DFT results

With PET-OMAD-S (machine-learned potential), we obtain for ordered BaTe0.25Se0.75 (Pm-3m, No. 221) a bulk modulus of 36 GPa. Experiment gives CuBr (F-43m) a bulk modulus of 36.6 GPa (powder, high-pressure neutron diffraction). Calculations on CuBr (Fm-3m) with GGA-PBEsol yield a bulk modulus of 67 GPa. Measurements on CuGaTe2 (I-42d) find a bulk modulus of 44 GPa (chalcopyrite). With PET-OMAD-S (machine-learned potential), we obtain for chalcopyrite CuGaTe2 (I-42d) a bulk modulus of 53 GPa. With GGA-PBEsol, we obtain for tantalum arsenide (I41md, No. 109) a bulk modulus of 191 GPa. With PET-OMat-S (machine-learned potential), we obtain for V3CdN (Pm-3m) a bulk modulus of 180 GPa. Calculations on BaCd3F8 (Pm-3m) with GGA-PBEsol yield a bulk modulus of 93 GPa. Measurements on Tc (P63/mmc) find a bulk modulus of 281 GPa. With LDA, we obtain for face-centered cubic technetium a bulk modulus of 348 GPa. Calculations on Li5Ba (P6/mmm, No. 191) with GGA-PBE yield a bulk modulus of 12 GPa. Calculations on HgH2 (P42/mnm) with GGA-PBEsol yield a bulk modulus of 14 GPa. With r²SCAN, we obtain for scandium monoselenide (P63/mmc, No. 194) a bulk modulus of 87 GPa. Calculations on tantalum trialuminide (P4/mmm, No. 123) with PET-OMAD-S (machine-learned potential) yield a bulk modulus of 107 GPa. With GGA-PBEsol, we obtain for Ga2Al2Ca (P-3m1, No. 164) a bulk modulus of 51 GPa. Measurements on Nb (Im-3m) find a bulk modulus of 170.3 GPa (bcc). Calculations on niobium metal with PET-OMAD-S (machine-learned potential) yield a bulk modulus of 147 GPa. With GGA-PBEsol, we obtain for Al2TaZr (P4/mmm, No. 123) a bulk modulus of 136 GPa. With GGA-PBEsol, we obtain for AuSc (R-3m, No. 166) a bulk modulus of 117 GPa. Calculations on cubic rubidium zinc fluoride with PET-OMAD-S (machine-learned potential) yield a bulk modulus of 78 GPa. Calculations on SnRbAs (P63mc, No. 186) with GGA-PBEsol yield a bulk modulus of 27 GPa. Calculations on magnesium arsenide (C2/m, No. 12) with PET-OMAD-S (machine-learned potential) yield a bulk modulus of 54 GPa. In the lab, BaTe (Fm-3m) shows a bulk modulus of 29.4 GPa. With GGA-PBEsol, we obtain for rock-salt barium telluride (Fm-3m, No. 225) a bulk modulus of 32 GPa. With GGA-PBEsol, we obtain for Pd2Rb3CsC4 (Cm, No. 8) a bulk modulus of 34 GPa. Experiment gives CoAl (Pm-3m) at ambient pressure a bulk modulus of 162 GPa. With PET-OMAD-S (machine-learned potential), we obtain for CsCl-type cobalt aluminide (at 3 GPa) a bulk modulus of 193 GPa. Calculations on CuPt-type In0.5Ga0.5P with PET-OMAD-S (machine-learned potential) yield a bulk modulus of 70 GPa. With PET-OMat-S (machine-learned potential), we obtain for Sn3In (I4/mmm, No. 139) a bulk modulus of 41 GPa. Calculations on AlCuNi (P3m1, No. 156) with r²SCAN yield a bulk modulus of 152 GPa. With r²SCAN, we obtain for Nb2RuCu (I4/mmm) a bulk modulus of 211 GPa. Calculations on CsCl-type FeTi with GGA-PBEsol yield a bulk modulus of 210 GPa. With MACE-MPA-0 (machine-learned potential), we obtain for NiPdSi4 (P4/mmm, No. 123) a bulk modulus of 139 GPa. Calculations on CsYTe2 (R-3m) with GGA-PBEsol yield a bulk modulus of 30 GPa. With GGA-PBE, we obtain for blue gold (In2Au) a bulk modulus of 53 GPa. When unstrained PbS (galena, Fm-3m) is measured, the bulk modulus is 58.6 GPa (single crystal, 298 K, adiabatic). Calculations on lead(II) sulfide (Fm-3m, No. 225) (on the lattice of PbSe) with GGA-PBEsol yield a bulk modulus of 38 GPa. With PET-OMat-S+D3(BJ) (machine-learned potential), we obtain for Al3PAs2 (P3m1, No. 156) a bulk modulus of 78 GPa. Calculations on Y4P3S (Pm-3m) with PET-OMAD-S (machine-learned potential) yield a bulk modulus of 97 GPa.